{"compound": "cuprite (Cu2O)", "method": "DFT-LDA", "modulus of rigidity (Hill average) [GPa]": 3.55, "VRH Young's modulus [GPa]": 10.55, "elastic tensor component C11 [GPa]": 160.7, "elastic tensor component C12 [GPa]": 144.3, "elastic tensor component C44 [GPa]": 1.86, "observed": "shear modulus 10.3 GPa (single crystal, ultrasonic), Young's modulus 30.1 GPa, C11 121 GPa, C12 105 GPa (cuprite, simple cubic, quoted earlier experiment), C44 13.6 GPa (cuprite, 293 K)"}
{"compound": "rutile MnF2", "space_group": "P42/mnm", "method": "SevenNet-l3i5 (machine-learned potential)", "modulus of rigidity (Hill average) [GPa]": 24.98, "VRH Young's modulus [GPa]": 67.71, "VRH Poisson's ratio": 0.355, "vL (polycrystal) [km s⁻¹]": 5.460, "transverse sound velocity vt of the polycrystalline aggregate [km s⁻¹]": 2.588, "Debye temperature from elastic constants [K]": 361.5, "observed": "shear modulus 30.84 GPa (rutile, 298 K, Hill average from single-crystal elastic constants, resonance), Poisson's ratio 0.346 (rutile, 298 K, Hill average from single-crystal elastic constants, ultrasonic pulse), longitudinal speed of sound 5.779 km/s (rutile, 300 K, Hill average of single-crystal constants, pulse ultrasonic), transverse speed of sound 2.76 km/s (rutile, polycrystal), Debye temperature 402.7 K (rutile, 300 K, from elastic constants, Hill average of single-crystal constants, pulse ultrasonic)"}
{"compound": "Pb3Pd5", "space_group": "Pbam, #55", "method": "PET-OMat-S (machine-learned potential)", "modulus of rigidity (Hill average) [GPa]": 13.48, "VRH Young's modulus [GPa]": 38.12, "VRH Poisson's ratio": 0.413, "vL (polycrystal) [km s⁻¹]": 2.728, "transverse sound velocity vt of the polycrystalline aggregate [km s⁻¹]": 1.048, "Debye temperature from elastic constants [K]": 131.5}
{"compound": "NiRb2O2", "space_group": "I4/mmm, #139", "method": "GGA-PBEsol", "modulus of rigidity (Hill average) [GPa]": 12.94, "VRH Young's modulus [GPa]": 33.71, "elastic tensor component C11 [GPa]": 39.23, "elastic tensor component C12 [GPa]": 20.11, "elastic tensor component C13 [GPa]": 18.74, "elastic tensor component C33 [GPa]": 68.52}
{"compound": "MoTiCN", "space_group": "R3m, #160", "method": "MACE-MPA-0 (machine-learned potential)", "modulus of rigidity (Hill average) [GPa]": 102.2, "VRH Young's modulus [GPa]": 270.2, "elastic tensor component C11 [GPa]": 425.4, "elastic tensor component C12 [GPa]": 225.9, "elastic tensor component C13 [GPa]": 160.7, "elastic tensor component C33 [GPa]": 356.0}
{"compound": "SnVS4", "space_group": "P-3m1, #164", "method": "PBE+D3(BJ)", "modulus of rigidity (Hill average) [GPa]": 25.44, "VRH Young's modulus [GPa]": 63.28, "elastic tensor component C11 [GPa]": 133.5, "elastic tensor component C12 [GPa]": 37.36, "elastic tensor component C13 [GPa]": 16.95, "elastic tensor component C33 [GPa]": 37.23}
{"compound": "antiperovskite AuRb3O", "space_group": "Pm-3m, #221", "method": "PW91", "modulus of rigidity (Hill average) [GPa]": 9.53, "VRH Young's modulus [GPa]": 23.82, "elastic tensor component C11 [GPa]": 33.88, "elastic tensor component C12 [GPa]": 6.79, "elastic tensor component C44 [GPa]": 7.51}
{"compound": "Cu3Ba3SiGe2", "space_group": "R32, #155", "method": "SevenNet-0 (machine-learned potential)", "modulus of rigidity (Hill average) [GPa]": 16.56, "VRH Young's modulus [GPa]": 43.82, "elastic tensor component C11 [GPa]": 59.66, "elastic tensor component C12 [GPa]": 30.22, "elastic tensor component C13 [GPa]": 29.55, "elastic tensor component C33 [GPa]": 75.68}
{"compound": "Cd3ScC", "space_group": "Pm-3m, #221", "system": "in the unit cell of ScAg3C", "method": "PET-OMat-S (machine-learned potential)", "modulus of rigidity (Hill average) [GPa]": 34.10, "VRH Young's modulus [GPa]": 94.86, "elastic tensor component C11 [GPa]": 209.8, "elastic tensor component C12 [GPa]": 112.2, "elastic tensor component C44 [GPa]": 26.73}
{"compound": "PtCo5Fe6", "space_group": "Pmmm, #47", "method": "EAM (force field)", "modulus of rigidity (Hill average) [GPa]": 73.83, "VRH Young's modulus [GPa]": 197.6, "VRH Poisson's ratio": 0.339, "vL (polycrystal) [km s⁻¹]": 5.499, "transverse sound velocity vt of the polycrystalline aggregate [km s⁻¹]": 2.717, "Debye temperature from elastic constants [K]": 403.3}
{"compound": "Sn2Mn5ScC2", "space_group": "I4/mmm, #139", "method": "MACE-MPA-0 (machine-learned potential)", "modulus of rigidity (Hill average) [GPa]": 65.95, "VRH Young's modulus [GPa]": 161.1, "elastic tensor component C11 [GPa]": 216.2, "elastic tensor component C12 [GPa]": 47.34, "elastic tensor component C13 [GPa]": 32.17, "elastic tensor component C33 [GPa]": 212.9}
{"compound": "InCdScO4", "space_group": "R3m, #160", "method": "SevenNet-l3i5+D3(BJ) (machine-learned potential)", "modulus of rigidity (Hill average) [GPa]": 35.41, "VRH Young's modulus [GPa]": 97.84, "elastic tensor component C11 [GPa]": 198.3, "elastic tensor component C12 [GPa]": 127.0, "elastic tensor component C13 [GPa]": 91.74, "elastic tensor component C33 [GPa]": 221.6}
{"compound": "ZnCl2", "space_group": "P42/nmc, #137", "method": "DFT-LDA", "modulus of rigidity (Hill average) [GPa]": 13.08, "VRH Young's modulus [GPa]": 35.45, "elastic tensor component C11 [GPa]": 82.82, "elastic tensor component C12 [GPa]": 16.54, "elastic tensor component C13 [GPa]": 33.09}
{"compound": "GeSi13", "space_group": "R3, #146", "method": "PET-OMAD-S (machine-learned potential)", "modulus of rigidity (Hill average) [GPa]": 49.80, "VRH Young's modulus [GPa]": 125.3, "elastic tensor component C11 [GPa]": 160.0, "elastic tensor component C12 [GPa]": 53.91, "elastic tensor component C13 [GPa]": 45.09, "elastic tensor component C33 [GPa]": 169.0}
{"compound": "CuAu-ordered GaAlAs2", "space_group": "P-4m2, #115", "method": "GGA-PBE", "modulus of rigidity (Hill average) [GPa]": 40.29, "VRH Young's modulus [GPa]": 99.90}
{"compound": "Hg5Se2Te3", "space_group": "I-4m2, #119", "method": "DFT-LDA", "modulus of rigidity (Hill average) [GPa]": 14.00, "VRH Young's modulus [GPa]": 38.42, "elastic tensor component C11 [GPa]": 75.88, "elastic tensor component C12 [GPa]": 31.53, "elastic tensor component C13 [GPa]": 44.49, "elastic tensor component C33 [GPa]": 58.28}